Computed values

| formula | symmetry | case | functional | remark | net magnetization [Bohr magnetons per atom] | experiment |
|---|---|---|---|---|---|---|
| Co<sub>9</sub>Cr<sub>3</sub>O<sub>16</sub> | #21 | - | PBE+U | - | 0.46 | - |
| TiCrCN | #8 | - | WC | - | 0.00 | - |
| TiZn2 | Fd-3m | - | PBEsol | - | 0.35 | - |
| sodium cobalt oxide (NaCoO<sub>2</sub>) | #59 | - | optB86b-vdW+U | - | 1.00 | - |
| BaMn<sub>2</sub>SbBi | #156 | - | optB88-vdW | - | 0.00 | - |
| CoMnB<sub>2</sub> | #31 | - | LDA | - | 0.45 | Co0.5Mn0.5B (alloy, Pnma): saturation moment per atom = 0.4245 μB (VSM) |
| Co<sub>4</sub>Fe<sub>5</sub>V | #123 | - | revPBE | doubtful | 1.84 | - |
| Fe<sub>5</sub>B<sub>2</sub>Si | #140 | +1.5% uniaxial strain along [001] | AM05 | - | 1.10 | unstrained Fe5B2Si (tetragonal Cr5B3-type, I4/mcm): saturation moment per atom = 1.169 μB (powder, 10 K, M(H) magnetisation) |
| NiCo<sub>2</sub>Ir | #123 | - | PBE | - | 1.01 | - |
| vanadium monoxide (VO) | #221 | on the lattice of NbO | r²SCAN | - | 0.16 | - |
| Ni<sub>5</sub>Pt<sub>3</sub>CoFe<sub>3</sub> | #25 | +1% biaxial strain in the (001) plane | PW91 | - | 1.21 | - |
| MnTiBa<sub>2</sub>O<sub>6</sub> | #123 | on the lattice of Sr2TiMnO6 | PBE | - | 0.30 | - |
| NbCrZrN<sub>3</sub> | #44 | - | PBE | - | 0.41 | - |
| Fe<sub>4</sub>Mn<sub>3</sub>SrO<sub>12</sub> | #71 | - | r²SCAN | - | 0.18 | - |
| ZnMn<sub>2</sub>S<sub>3</sub> | #12 | C2/m order | r²SCAN | not the ground state | 1.66 | - |
| L10 FePt | P4/mmm | at 10 GPa | vdW-DF2 | - | 1.61 | FePt (P4/mmm) at ambient pressure: net moment = 1.7 μB/atom |